First-principles data

DFT-HSE06 predicts that Zn2Cd2SSe3 (P3m1) has a computed band gap of 1.9 eV.
mBJ gives orthorhombic InS (Pnnm) a computed band gap of 1.6 eV. As measured, it has a band gap of 2.11 eV (orthorhombic, single crystal, 10 K, optical absorption).
DFT (LDA) predicts that Ta2Ni2Ga (Cmmm) has a D(E) averaged from about 0.2 eV below to about 0.2 eV above E_F of 0.642 states/eV per atom.
HISS+SOC predicts that In3Al4As7 (R3m) has a computed band gap of 1.8 eV.
DFT (LDA) predicts that 1T-SnSe2 (remark: doubtful: it relaxed to a cell whose proportions differ from the given one's by over 8%) has a ΔE_f of -0.4 eV atom⁻¹. As measured, it has a formation enthalpy of -125 kJ/mol (298 K).
M06-SX predicts that PdIrO4 (Cmmm) has a largest atomic spin magnetic moment of 0.754 μ_B.
r2SCAN+D4 predicts that Al2S2BrI (Pmm2) has a ΔE_f of -1.2 eV atom⁻¹.
rMS-RPBEl gives V6Mn4CoPd (I4/mmm) (remark: doubtful) a D(E) averaged from about 0.4 eV below to about 0.4 eV above E_F of 0.832 states/eV per atom, a spin polarisation of the electronic states near the Fermi level of 16.55 % and a largest atomic spin magnetic moment of 2.361 μ_B.
DFT-PBEsol gives Al2Pt2YMg (P-3m1) (remark: without LO-TO splitting) a highest phonon wavenumber at q = 0 (without LO–TO splitting) of 343 cm⁻¹.
PET-OMAD-S (machine-learned potential) predicts that SnPdSe2 (R-3m) has a lowest Γ-point phonon frequency excluding acoustic modes (imaginary reported as negative) of 92.69 cm⁻¹.
DFT-HSE06 predicts that LaYGaAl (F-43m) (remark: without LO-TO splitting) has a highest phonon wavenumber at q = 0 (without LO–TO splitting) of 238 cm⁻¹.
r2SCAN0 gives Sc2S2BrI (Pmm2) a computed lowest direct band-gap energy E_dir of 3.741 eV.
DFT (LDA) gives CuNiCaLa (Amm2) a ΔE_f of -0.2 eV atom⁻¹.
DFT-r2SCAN gives ZnCuAu2 (P4/mmm) a D(E) averaged from about 0.2 eV below to about 0.2 eV above E_F of 0.264 states/eV per atom.
SevenNet-0 (machine-learned potential) predicts that PdLa2Si (Amm2) has a lowest Γ-point phonon frequency excluding acoustic modes (imaginary reported as negative) of 56.27 cm⁻¹.
HISS gives Ru3Ir (P63/mmc) a computed band gap of 0.0 eV.
DFT-r2SCAN gives GaSbNAs (Pmn21) a computed lowest direct band-gap energy E_dir of 0.911 eV.
AM05 gives SnCSi (P-3m1) a D(E) averaged from about 0.2 eV below to about 0.2 eV above E_F of 0.131 states/eV per atom.
rSCAN gives Al3PAsSb (Imm2) (remark: doubtful: it includes the strain energy of another functional's geometry) a ΔE_f of -0.5 eV atom⁻¹.
PET-MAD-S 1.6 (machine-learned potential) gives Cd4SSeTe2 (Pmm2) an atomic volume of 25 Å³/atom.
MS1 predicts that PbSiO4 (P2221) has a computed band gap of 1.8 eV.
AM05 gives Ge3Si2 (I41/amd) (remark: doubtful: it includes the strain energy of another functional's geometry) a ΔE_f of 0.0 eV atom⁻¹.
DFT-PBEsol predicts that CuIn4 (Pm-3m) has a B_0 of 47 GPa.
DFT-PBEsol gives AlGa3Zn2O8 (R-3m) (+3% isotropic strain within the (0001) plane) an average of the two in-plane principal stresses (tension taken as positive) of 10.59 GPa.